Simulation summary

Calculations on a 2D sheet of InGaTe₂ (parallel-stacked bilayer, Te on top of Te) with vdW-DF-cx (remark: doubtful) yield an electron affinity of 3.85 eV.
With GGA-PBE, we obtain for zinc-blende gallium(III) phosphide a Voigt–Reuss–Hill shear modulus of 51.20 GPa, an E_VRH of 125.6 GPa, a C11 of 125.0 GPa, a C12 of 52.34 GPa, a C44 of 64.43 GPa and a Hill-averaged Poisson ratio of 0.227. Experimentally, it has a shear modulus of 56.5 GPa, a Young's modulus of 142 GPa, a C11 of 141.2 GPa (single crystal, 300 K), a C12 of 62.53 GPa (single crystal, 300 K), a C44 of 71.6 GPa (cubic, single crystal, 298 K) and a Poisson's ratio of 0.244 (isotropic average of measured elastic constants).
With PET-MAD-S 1.6 (machine-learned potential), we obtain for Ti₂WMoSi₄ (space group Pmm2) an E_form of -0.30 eV per atom.
With GLLB-SC, we obtain for Mo₂W₂SeTe₇ (space group Pm) ((1,1) superlattice) a directional harmonic mean hole mass ⟨1/mh*⟩⁻¹ of 0.537 m₀.